Computed values

## delafossite CuAlO₂ (R3̄m, no. 166), temperature: 300
Boltzmann equation in r²SCAN results
average frequency-normalised phonon linewidth at 300 K (Boltzmann transport, r2SCAN): 2.04 %
proportion of κL due to wave-like phonon tunnelling at 300 K (Boltzmann equation, r2SCAN): 0.25 %

## Ta₆Si₅ (Ibam, no. 72)
r2SCAN results
modulus of elasticity in shear: 118 GPa
Young's modulus: 300 GPa

## RbMnP (P4/nmm, no. 129)
r²SCAN+rVV10 results
maximum local magnetic moment: 3.91 Bohr magnetons
spontaneous magnetization: 0.00 T
energy gain of the FM state over the most stable alternative spin configuration: -440 meV per magnetic atom
measured: ordered moment = 3.87 μB (powder, for Mn, 12.5 K, neutron diffraction)

## In₃AsTe₂ (P3̄m1, no. 164)
r²SCAN+rVV10 results
ΔEf: -0.34 eV per atom

## ScS (P6₃/mmc, no. 194)
r2SCAN results
ΔEf: -2.12 eV per atom
measured: ScS (NaCl type, Fm-3m): formation enthalpy = -2.14 eV/atom (298 K)

## t-AlF₃
Boltzmann equation in r²SCAN results
proportion of κL due to wave-like phonon tunnelling at 300 K (Boltzmann equation, r2SCAN): 30.03 %
average frequency-normalised phonon linewidth at 300 K (Boltzmann transport, r2SCAN): 1.95 %

## Hg₃GeTe₅ (C222₁, no. 20), start: r²SCAN, carriers: electrons
G₀W₀@r²SCAN, with spin-orbit coupling where it matters, averaged at 300 K, over all directions results
average electron effective mass me* from G0W0: 0.09 m_e

## Mg₆As₃P (Ia3̄, no. 206)
phonons at Γ and the response to a field (r²SCAN+rVV10) results
static dielectric constant used in AMSET: 11.4
effective polar-optical-phonon (POP) energy: 40 meV

## MgTiB₄ (P6/mmm, no. 191)
r2SCAN results
energy relative to competing phases: 24 meV atom⁻¹

## Ge5P6 (C2/m)
HSE06 results
calculated smallest direct gap: 1.27 eV
crystallographic density Dx: 3.25 g/cm^3
energy relative to competing phases: 26 meV atom⁻¹

## Mg5Fe(CO3)6 (P-3)
r2SCAN results
ΔEf: -2.08 eV per atom

## Tb₂BeAl₂B₇ (Amm2, no. 38)
r2SCAN results
lowest principal value of ρe-ph at 300 K from the r2SCAN functional: 5.92 μΩ cm
resistivity ratio of the least conductive to the most conductive direction at the r2SCAN level: 5.54
phonon-limited resistivity at 77 K from the Ziman formula (r2SCAN): 0.74 μΩ cm
temperature coefficient of the phonon-limited resistivity at 300 K: 0.533 % per K
Drude relaxation time at 300 K (r2SCAN): 20.4 fs
ħω_p (r²SCAN): 4.44 eV